Computed values

Task: estimate the HSE06 result for orthorhombic TaHfLuO₆ in Pmn2₁, #31.
Answer: theoretical Eg^dir 5.38 eV, calculated density 10.08 g/cm³ and energy above the convex hull of competing phases 91 meV per atom

Q: What does r²SCAN give for tetragonal lithium orthovanadate in I4̄2m, #121?
A: The calculated density is 2.69 g/cm³, the energy above the convex hull of competing phases is 17 meV per atom and the cohesive energy Ec is 5.13 eV per atom.

Task: estimate the r2SCAN+rVV10 result for tetragonal Bi₂Rh₂Ba in I4/mmm, #139.
Answer: calculated density 9.70 g/cm³, cohesive energy Ec 4.27 eV per atom and DOS at EF 0.654 per eV per atom

Q: What does GGA-PBE give for TaPt3 in Pm-3m?
A: The compression modulus is 260 GPa.

Task: estimate the PET-MAD, in a cluster expansion on structures that the potential relaxed and DFT didn't result for trigonal Bi₄Pt₅Te₂ in P3̄m1, #164 (pair: Bi Te).
Answer: order–disorder temperature TOD from a cluster expansion (CE) of ML-potential energies 1071 K, antisite fraction at 1000 K from an MLIP-based cluster expansion 24.9 % and ordering energy from an MLIP-based cluster expansion 35 meV per atom

Task: estimate the r2SCAN+U result for tetragonal FeCaO₂ in P4̄2₁m, #113.
Answer: magnetic moment per atom 0.00 μB/atom

Task: estimate the r2SCAN+D4 result for triclinic SbIBr₂Cl₈ in P1̄, #2.
Answer: dominant Raman peak position (shifts > 50 cm⁻¹) 351 cm⁻¹, differential Raman cross-section per unit volume of the most intense peak above 50 cm⁻¹ 6891.6 10⁻⁹ per cm and steradian, Raman efficiency summed over all non-longitudinal modes above 50 cm⁻¹ 15643.2 10⁻⁹ per cm and steradian, area of the strongest Raman peak normalized to the total area above 50 cm⁻¹ (LO phonons omitted) 44 % and frequency of the highest optical mode at q = 0 neglecting LO–TO splitting 356 cm⁻¹

Q: What does HSE06 give for tetragonal VLi₂NaO₄ in I4̄2m, #121?
A: The theoretical Eg^dir is 5.55 eV.

Q: What does r²SCAN give for cubic FeMnAcBaO₆ in F4̄3m, #216?
A: The magnetic moment per atom is 0.80 μB/atom.

Task: estimate the r²SCAN result for monoclinic AlCoPr₂O₆ in P2₁/c, #14 (remark: 4f moments left out).
Answer: magnetic moment per atom 0.00 μB/atom

Task: estimate the r²SCAN result for monoclinic MoTi₃As₂ in P2₁/m, #11.
Answer: heat of formation -0.80 eV per atom

Q: What does r²SCAN give for tetragonal HgSrSbF in P4/nmm, #129?
A: The mean atomic volume is 23.9 Å3/atom.

Q: What does r2SCAN+rVV10 give for tetragonal PdTa₁₆Se₂ in I4/mmm, #139 (spin polarisation off)?
A: The calculated density is 15.32 g/cm³, the cohesive energy Ec is 7.74 eV per atom and the DOS at EF is 0.824 per eV per atom.

Q: What does r2SCAN+U give for ZnFe2O4 in R-3m?
A: The max. atomic moment is 3.67 Bohr magnetons, the saturation magnetisation μ_0M_s is 0.00 T and the magnetic energy difference ΔE = E_other − EFM (lowest-energy other order) is -173 meV per magnetic atom.
Measurements on ZnFe2O4 (spinel, Fd-3m) find an ordered moment of 4 μB (for Fe, extrapolated to 0 K) and a saturation magnetisation of 0.276 T (film, nanostructure, sputtered, annealed 300 C in air, nanocrystalline, cation-disordered, field in plane).

Task: estimate the HSE06 result for cubic sulfur tetrabromide in I4̄3m, #217.
Answer: theoretical band gap Eg 2.53 eV

Task: estimate the r²SCAN result for triclinic Ge₄P₃H₇ in P1, #1.
Answer: heat of formation 0.02 eV per atom

Task: estimate the HSE06+D3 result for orthorhombic B₂Se₂S in Cmcm, #63.
Answer: mean atomic volume 19.6 Å3/atom

Q: What does r²SCAN give for trigonal Al₂Sc₃N₄ in P3̄m1, #164?
A: The G is 122 GPa and the E is 300 GPa.

Q: What does GGA-PBE give for cubic PtSiSb in P2₁3, #198?
A: The mean atomic volume is 20.0 Å3/atom.
When PtSiSb (Pbca) is measured, the volume is 18.99 Å³/atom (diffraction).

Task: estimate the r2SCAN+rVV10 result for tetragonal MoLi₂S₄ in I4̄2m, #121.
Answer: heat of formation -0.91 eV per atom

Task: estimate the r²SCAN result for orthorhombic Rh₂Se₃ in Pbcn, #60.
Answer: calculated density 8.02 g/cm³, energy above the convex hull of competing phases -11 meV per atom, cohesive energy Ec 4.20 eV per atom and DOS at EF 0.06 per eV per atom

Task: estimate the r²SCAN result for tetragonal Mg₂NF in I4₁/amd, #141.
Answer: heat of formation -2.02 eV per atom

Q: What does r²SCAN give for hexagonal ZrLiCsF₆ in P6₃22, #182?
A: The calculated density is 3.42 g/cm³ and the cohesive energy Ec is 5.13 eV per atom.

Task: estimate the r²SCAN result for orthorhombic Ir₂RhYB₂ in Cmmm, #65.
Answer: heat of formation -0.77 eV per atom

Task: estimate the r2SCAN+rVV10 result for rhombohedral SnAuY in R3m, #160.
Answer: magnetic moment per atom 0.00 μB/atom

Task: estimate the r²SCAN result for BaPdSn2Sb in I4mm.
Answer: magnetic moment per atom 0.00 μB/atom

Task: estimate the PBEsol+DMFT at 600 K with U = 6.3 eV, paramagnetic result for tetragonal Ti₂MnO₄ in I4₁/a, #88 (u: 6.3, double counting: following, kelvin: 600).
Answer: band gap of the paramagnetic state from DMFT 0.5 eV, largest persistent on-site moment along one axis in the paramagnetic DMFT solution 4.8 Bohr magnetons and maximum DMFT instantaneous local moment √⟨m_z²⟩ 4.84 Bohr magnetons

Task: estimate the GGA-PBE result for trigonal YLiTe₂ in P3m1, #156.
Answer: heat of formation -1.31 eV per atom

Task: estimate the r²SCAN result for orthorhombic Pt₃Ca₂ in Cmce, #64.
Answer: heat of formation -1.00 eV per atom

Q: What does r2SCAN+D4 give for orthorhombic IrGaI₆ in F222, #22?
A: The magnetic moment per atom is 0.00 μB/atom.

Q: What does HSE06 give for K4Zr3Sn2S10 in C2?
A: The theoretical band gap Eg is 1.26 eV.

Task: estimate the r²SCAN result for trigonal lutetium oxyselenide in P3̄m1, #164.
Answer: heat of formation -3.35 eV per atom